First-principles data

When the (11-1) surface of Au3GaAl2 (P21/m) is calculated with RPBE, the adsorption energy of H by RPBE is 0.03 eV, the adsorption energy of OH by RPBE is -0.95 eV and the adsorption energy of H less that of OH by RPBE is 0.98 eV.
When the (10$\bar{1}$) Mg$_{2}$NbN$_{3}$ surface (#9) is calculated with DFT (r2SCAN), the surface energy is 1.27 J/m2.
When Th$_{3}$Sn$_{2}$N$_{2}$ (#12) is calculated with DFT (r2SCAN), the density is 9.14 g/cm³, the energy above competing phases is -47 meV/atom, the cohesive energy is 6.18 eV/atom and the states at Fermi level is 0.16 per eV per atom.
We ran RPBE on the (010) surface of Nd3Cu2Ga3 (Cmcm) and found that its adsorption energy of H by RPBE is -0.25 eV.
We ran DFT (r2SCAN) on RuTeSe (#198) and found that its electronic permittivity by r2SCAN is 16.71.
When GaAl2P3 (Cc) is calculated with hybrid DFT (HSE06), the calculated least direct gap is 2.63 eV and the calculated band gap with spin-orbit coupling is 2.26 eV.
When Al2SiTe (I-42d) is calculated with HSE06+D3, the formation energy is -0.13 eV/atom.
We ran DFT (r2SCAN) on BaSr$_{2}$O$_{3}$ (#164) (gap: HSE06, wavelength: 589, thickness: 500) and found that its calculated Kane energy of the transition across the least direct gap is 1.28 eV.
When Cd$_{2}$OS (#122) is calculated with DFT (r2SCAN), the volume is 20.3 Å³/atom.
We ran DFT (r2SCAN) on Zn2SnO4 (R-3) and found that its bulk modulus is 102 GPa. As measured, Zn2SnO4 (inverse cubic spinel, Fd-3m) has a bulk modulus of 150 GPa (300 K, high-pressure synchrotron powder XRD).
When SmNi2P2 (I4/mmm) is calculated with DFT (r2SCAN), the formation energy is -1.09 eV/atom.
We ran DFT (r2SCAN) on In$_{2}$SnO$_{5}$ (#63) and found that its mean electron effective mass is 0.24 m_e.
We ran HSE06, as a correction to r2SCAN+rVV10 on the (20$\bar{1}$) Cs$_{4}$IrO$_{4}$ surface (#12) and found that its ionisation energy by HSE06 is 2.14 eV and its electron affinity by HSE06 at the most stable face is -0.15 eV.
We ran DFT (r2SCAN) on Ba$_{3}$FeNb$_{2}$O$_{9}$ (#164) and found that its shear modulus is 79 GPa and its Young's modulus is 200 GPa.
We ran r2SCAN+rVV10 on Nd$_{6}$Ge$_{3}$S$_{14}$ (#143) (remark: 4f moments left out) and found that its net magnetic moment is 0.00 μB/atom.
We ran DFT (r2SCAN) on the (102) NaInSn$_{2}$ surface (#19) and found that its surface energy is 0.54 J/m2.